{"formula": "WMoS2Se2", "sg": "P-6m2, #187", "case": "+1% uniaxial strain along [1-100]", "observed": "WMoS2Se2 (alloy, P63/mmc): optical gap = 1.74 eV (nanostructure, UV-Vis absorbance)", "xc": "HSE06@PBE", "calculated minimum direct energy gap [eV]": 1.043}
{"formula": "rock-salt aluminum nitride", "case": "+1.6% biaxial strain in the (111) plane", "observed": "AlN (F-43m): smallest direct gap = 5.93 eV (film, spectroscopic ellipsometry)", "xc": "HSE", "calculated minimum direct energy gap [eV]": 6.729}